First-principles data

1. (101) ThCr2Si2-type Co2BaAs2 surface, film thickness 7.6 Å: DFT (LDA) total magnetic moment per atom 0.00 μB/atom
2. (100) intermetallic FePd2Ni4 surface (C2/m), film thickness 4.2 Å: DFT-PBEsol total magnetic moment per atom 0.96 μB/atom
3. CoCu4 (C2/m), (100) surface, 10.9 Å film: DFT-PBEsol total magnetic moment per atom 0.29 μB/atom
4. L10 NiCo (P4/mmm): DFT (r2SCAN) total magnetic moment per atom 1.28 μB/atom; vs experimental value: NiCo (alloy, Fm-3m): saturation moment per atom = 1.235 μB (magnetic induction)